DFT results

| compound | symmetry | theory | result | experimental value |
|---|---|---|---|---|
| YAuS<sub>2</sub> | P6<sub>3</sub>/mmc, No. 194 | r²SCAN+rVV10 | density 5.53 g/cc | - |
| Rb<sub>2</sub>Ag<sub>2</sub>PdCl<sub>6</sub> | C2/m, No. 12 | hybrid DFT (HSE06) | computed minimum direct band gap 2.91 eV; computed E<sub>g</sub>^SOC 2.81 eV | - |
| Zr2Nb4Ga3C3 | C2/c | DFT (r2SCAN) | g(E<sub>F</sub>) 0.31 per eV per atom | - |
| Ho<sub>5</sub>Tl<sub>3</sub> | I4/mcm, No. 140 | DFT (r2SCAN) | Ho 5d partial density of states at the Fermi level per eV per Ho atom 0.59; Tl 6s partial density of states at the Fermi level per eV per Tl atom 0.012; Tl 6p partial density of states at the Fermi level per eV per Tl atom 0.20 | - |
| Ca5Mg4Zn | P4/mmm | DFT (r2SCAN) | lightness (L*) 82; a* value 0.00; yellowness (b*) 1; chroma in the CIE L*a*b* colour space 1 | - |
| AgIn<sub>3</sub> | R-3m, No. 166 | DFT (r2SCAN) | interband imaginary permittivity ε″ at 3 eV 6.5; interband imaginary permittivity ε″ at 5 eV 1.4 | - |
| Cs<sub>4</sub>CuAuP<sub>2</sub> | C2/m, No. 12 | r²SCAN+rVV10 | computed energy band gap 0.91 eV | - |
| MgCdO2 | R3m | DFT (r2SCAN) | enthalpy of formation -1.96 eV/atom | - |
| zirconium molybdate phosphate | Pbcn, No. 60 | DFT (r2SCAN) | enthalpy of formation -2.86 eV/atom | - |
| Ca<sub>4</sub>Pd<sub>3</sub>Au | Pmm2, No. 25 | DFT (r2SCAN) | real part of the dielectric function at 633 nm -5.7; optical dielectric constant (imaginary part, 633 nm) 14 | - |
| BaFe(CO<sub>3</sub>)<sub>2</sub> | P-1, No. 2 | hybrid DFT (HSE06) | maximum absolute local magnetic moment on Fe (atomic-sphere integration) 3.48 Bohr magnetons | - |
| LaPt<sub>3</sub>Si | P4mm, No. 99 | DFT (r2SCAN) | C11 221 GPa; C12 106 GPa; C13 130 GPa; C33 241 GPa; C44 67.7 GPa; C66 48.7 GPa | - |
| MoRu<sub>3</sub>P<sub>2</sub> | Pmc2<sub>1</sub>, No. 26 | DFT (r2SCAN) | bulk modulus K 272 GPa | - |
| C19H16AuClN2 | Cc | r²SCAN+rVV10 | EFG V<sub>zz</sub> (Cl) 14.5 ×10²¹ V/m²; asymmetry parameter η of the Cl EFG tensor 0.03; unsigned quadrupole coupling constant (QCC) of Cl 28.6 MHz; highest ν<sub>NQR</sub>(Cl) 14.3 MHz | - |
| NbCoRhGa | F-43m | DFT (r2SCAN) | mean atoms-in-molecules (AIM) charge on Nb 1.24 e; mean atoms-in-molecules (AIM) charge on Co -0.22 e; mean atoms-in-molecules (AIM) charge on Rh -1.18 e; mean atoms-in-molecules (AIM) charge on Ga 0.15 e | - |
| CuMnIrS<sub>4</sub> | Imma, No. 74 | DFT (r2SCAN) | Fermi-level DOS including spin-orbit effects 0.20 per eV per atom; cohesive energy including spin-orbit coupling 4.26 eV/atom | - |
| germanium(IV) fluoride | I4/mmm, No. 139 | r²SCAN+rVV10 | mean Bader atomic volume of germanium 5.6 Å^3; mean Bader atomic volume of fluorine 12.5 Å^3 | - |
| C<sub>8</sub>H<sub>7</sub>N<sub>3</sub>O<sub>3</sub>S | P-1, No. 2 | r²SCAN+rVV10 | volume 9.8 A^3/atom | volume 10.71 Å³/atom (295 K, diffraction) |
| Y<sub>2</sub>FeNiC | P4/mmm, No. 123 | hybrid DFT (HSE06) | computed energy band gap 0.00 eV | - |
| ScPtSn | P-62c, No. 190 | DFT (r2SCAN) | unscreened Drude plasma energy 1.91 eV; smallest eigenvalue of the unscreened plasma frequency tensor 1.33 eV; first (lowest) plasmon energy 11.59 eV; total solar absorptance of an opaque surface 47 %; daylight transmittance of a 10 nm film 19 %; spectral width of the hyperbolic regime 0.00 eV | - |
| BaCuScTe<sub>3</sub> | Cmcm, No. 63 | r²SCAN+rVV10 | bandgap pressure coefficient α<sub>P</sub> -41.4 meV/GPa; computed dE_g/d ln V 1.86 eV; computed volume deformation potential of the minimum direct band gap 1.01 eV; bulk modulus (K) 44.9 GPa | - |
| MnIO<sub>2</sub> | R-3m, No. 166 | r²SCAN+U | plasma frequency ω<sub>p</sub> 3.65 eV; √⟨v_F²⟩ 5.40 ×10⁵ m/s; bulk resistivity × electron mean free path 20.8 ×10⁻¹⁶ Ω m²; lowest free-carrier plasma energy 0.51 eV; ħω_p (max) 4.46 eV; figure of merit ρλ along the optimal transport axis 13.9 ×10⁻¹⁶ Ω m² | - |
| YNi<sub>2</sub>B<sub>2</sub> | C2/c, No. 15 | DFT (r2SCAN) | unscreened Drude plasma energy 3.44 eV; smallest eigenvalue of the unscreened plasma frequency tensor 2.59 eV; first (lowest) plasmon energy 16.59 eV; plasmonic quality factor −ε<sub>1</sub>/ε<sub>2</sub> at 633 nm 0.02; total solar absorptance of an opaque surface 44 %; daylight transmittance of a 10 nm film 29 % | - |
| CaLaRh2Ga4 | Amm2 | DFT (r2SCAN) | lightness (L*) 76; a* value 2; yellowness (b*) 2; chroma in the CIE L*a*b* colour space 3 | - |